{"formula": "orthorhombic LiAgCu", "sg": "Imma, orthorhombic", "xc": "GGA-PBE", "ρ_calc [g/cm^3]": 5.953, "average distance from each atom to its closest neighbor [Å]": 2.674, "lattice parameter a [Å]": 4.930, "lattice parameter c [Å]": 7.277, "Ag-site bond length averaged over the 12 nearest neighbours [Å]": 2.831}
{"formula": "beta-chromium phosphate", "xc": "r²SCAN", "net spin moment [Bohr magnetons per atom]": 0.0}
{"formula": "WMoO6", "sg": "P4/nmm", "xc": "GGA-PBEsol", "remark": "without LO-TO splitting", "highest phonon wavenumber at q = 0 (without LO–TO splitting) [cm-1]": 1044}
{"formula": "cubic CaTiO3 (calcium titanate)", "sg": "Pm-3m, cubic", "xc": "GGA-PBE", "lowest zone-centre optic mode frequency (negative when imaginary) [cm-1]": -143.5}
{"formula": "hexagonal Ni2In", "lab value": "volume 13.56 Å³/atom (diffraction)", "xc": "GGA-PBE", "cell volume per atom [A^3/atom]": 14}
{"formula": "Fe5Co6Pt2Cu", "sg": "P4mm", "xc": "optB88-vdW", "remark": "doubtful: it includes the strain energy of another functional's geometry", "ΔHf [eV atom⁻¹]": 0.0}
{"formula": "monoclinic Mg3ZnS4", "sg": "C2/m, monoclinic", "case": "biaxially strained by +1.2% in the (010) plane", "xc": "PET-OMat-S (machine-learned potential)", "E_strain [meV/atom]": 2.274, "mean in-plane stress σ∥ (positive = tensile) [GPa]": 1.730}
{"formula": "cubic V3Ga2N", "sg": "P4132, cubic", "lab value": "a = 6.62 Å (cubic), density 7.01 g/cm³ (cubic, calculated from X-ray cell)", "xc": "GGA-PBEsol", "lattice parameter a [Å]": 6.528, "ρ_calc [g/cm^3]": 7.313, "average distance from each atom to its closest neighbor [Å]": 2.166}
{"formula": "hexagonal diamond silicon", "case": "biaxially strained by +3% in the (0001) plane", "lab value": "unstrained Si (phase not stated): electron mass 0.19 m_e (lowest value of the anisotropic mass)", "xc": "LDA", "remark": "doubtful: the gap is so narrow that the bands may be inverted", "average electron effective mass [m_e]": 0.28}
{"formula": "CdO", "sg": "P63mc", "lab value": "CdO (Fm-3m): optical gap 2.3 eV (undoped)", "xc": "HSE06", "calculated band gap [eV]": 1.0}
{"formula": "Pb3Ge5", "sg": "P3m1", "xc": "GGA-PBEsol", "ρ_calc [g/cm^3]": 7.324, "average distance from each atom to its closest neighbor [Å]": 2.602, "lattice parameter a [Å]": 3.883, "lattice parameter c [Å]": 17.10, "Pb-site bond length averaged over the 4 nearest neighbours [Å]": 3.186}
{"formula": "cubic Sr2TiSnO6", "sg": "Fm-3m, cubic", "case": "biaxially strained by +2% in the (001) plane", "xc": "PET-MAD-S 1.6 (machine-learned potential)", "cell volume per atom [A^3/atom]": 13}
{"formula": "monoclinic TiHfGe2Si2", "sg": "C2, monoclinic", "xc": "optB88-vdW", "cell volume per atom [A^3/atom]": 17}
{"formula": "hexagonal MgSc2C2", "sg": "P-6m2, hexagonal", "case": "biaxially strained by -1% in the (0001) plane", "xc": "AM05", "E_strain [meV/atom]": 2.551, "mean in-plane stress σ∥ (positive = tensile) [GPa]": -2.577}
{"formula": "InGa2As3", "sg": "P3m1", "case": "-0.8% biaxial strain in the (10-10) plane", "xc": "PET-MAD-S 1.6+D3(BJ) (machine-learned potential)", "remark": "without LO-TO splitting", "highest phonon wavenumber at q = 0 (without LO–TO splitting) [cm-1]": 262}
{"formula": "trigonal GaAlP2", "sg": "P3m1, trigonal", "xc": "GGA-PBEsol", "cell volume per atom [A^3/atom]": 20}
{"formula": "B1 barium selenide", "xc": "GGA-PBEsol", "polycrystalline shear modulus in the Voigt-Reuss-Hill approximation [GPa]": 22.80, "polycrystalline Young's modulus (Hill) [GPa]": 57.55, "c11 [GPa]": 93.41, "c12 [GPa]": 13.75, "c44 [GPa]": 15.41}
{"formula": "pyrite-type iron ditelluride", "xc": "GGA-PBE", "remark": "doubtful", "density of states N(E) averaged over approximately EF ± 0.4 eV [states/eV per atom]": 0.321}
{"formula": "hexagonal CaIn2AsP", "sg": "P63mc, hexagonal", "xc": "HSE06", "calculated minimum direct band gap [eV]": 0.760}
{"formula": "orthorhombic SrScCuS3", "sg": "Cmcm, orthorhombic", "xc": "AM05", "cell volume per atom [A^3/atom]": 20}
{"formula": "cubic Ba2ZrSnO6", "sg": "Fm-3m, cubic", "xc": "WC", "cell volume per atom [A^3/atom]": 14}
{"formula": "cubic perovskite BiAlO3", "case": "initial space group: Pm-3m", "xc": "MACE-MPA-0 (machine-learned potential)", "cell volume per atom [A^3/atom]": 11}
{"formula": "trigonal Sc2Ge2Te5", "sg": "P-3m1, trigonal", "xc": "rev-vdW-DF2", "average electron effective mass [m_e]": 0.46}
{"formula": "orthorhombic Na2FeO3", "sg": "Cmc21, orthorhombic", "case": "biaxially strained by +1% in the (001) plane", "xc": "LDA+U", "net spin moment [Bohr magnetons per atom]": 0.0}